DFT results

When the (001) surface of rock-salt ScS (Fm-3m) (7.7 Å film) is calculated with LDA, the computed VBM–CBM gap is 0.00 eV. Experiment gives bulk ScS (Fm-3m) a band gap of 0 eV (metallic, no gap).

We ran PBEsol on Zn at the Ni position (next to 4 Co, 4 Mn and 4 Ni) in Mn2Co3Ni3 intermetallic (No. 115) (16.7% Zn doping) and found that its N(E) within ~0.4 eV of E_F is 1.261 states/eV per atom, its spin polarization near the Fermi level is 23.14 %, its total spin magnetic moment of the cell is 16.14 Bohr magnetons and its maximum spin magnetic moment on a single atom is 2.778 Bohr magnetons.

We ran PBE on Mo at the Hf position in HfZr2CN2 (No. 107) (substituted fraction x = 1/5) and found that its energy of substitution is 2.89 eV.

When Cd at the Bi position in Laves phase CsBi2 (No. 227) (substituted fraction x = 1/16) is calculated with PBE, the lattice parameter a is 9.812 angstrom, the average of the 6 shortest interatomic distances from the doping site is 3.472 angstrom and the lattice volume change on a per-atom basis is -0.292 %.

We ran PBE on MnP-type molybdenum monoarsenide (No. 62) and found that its N(E) within ~0.2 eV of E_F is 0.616 states/eV per atom.

We ran r2SCAN on the (010) surface of FeB4 (Pnnm) (5.3 Å film) and found that its N(E) within ~0.2 eV of E_F is 0.324 states/eV per atom, its spin polarization near the Fermi level is -19.76 % and its maximum spin magnetic moment on a single atom is 1.268 Bohr magnetons.

When La7Sc (P-6m2) is calculated with r2SCAN, the cell volume per atom is 35.9 Å3/atom.

We ran PET-OMAD-S (machine-learned potential) on Nb3CN2 (P6322) and found that its formation energy from the elements is -1.11 eV/atom.

We ran LDA on a neutral Se vacancy in Hg2SSe (P3m1) (under -0.75% of biaxial strain in the (0001) plane, 36-atom cell, from the pure elements) (remark: doubtful: it includes the strain energy of another functional's geometry) and found that its formation energy E_f is 1.96 eV.

We ran PBE+D3(BJ) on a (11-20)-oriented surface of GaAlO3 (gallium aluminum oxide) (No. 148) (film 7.4 angstroms in thickness) and found that its conduction band minimum below the vacuum level is 4.97 eV.

When stannous oxide (No. 31) is calculated with PBEsol0, the computed largest spacing between adjacent energy levels near the Fermi level is 2.665 eV and the computed HOMO-LUMO gap is 2.665 eV. When SnO (P4/nmm) is measured, the band gap is 0.7 eV (indirect, approximate).

We ran HSE06 on the (11-20) surface of Ca2SeTe (R-3m) (6.5 Å film) and found that its valence band maximum below the vacuum level is 4.49 eV.

When a 2D sheet of CdNiCl4 (cadmium nickel chloride) (No. 12) (2 ML) is calculated with rVV10, the valence band maximum below the vacuum level is 7.17 eV.

We ran PBE on a (010)-oriented surface of Ba2BiTaO6 (barium bismuth tantalum oxide) (No. 12) (film 9.1 angstroms in thickness) and found that its surface energy σ is 0.81 J/m².

We ran PBE+D3(BJ) on HfZr3Se8 (hafnium zirconium selenide) (No. 164) and found that its formation energy from the elements is -1.34 eV/atom.

When a (11-20)-oriented surface of CdZnO2 (cadmium zinc oxide) (No. 156) (film 3.4 angstroms in thickness) is calculated with PBE, the computed smallest direct gap is 1.488 eV.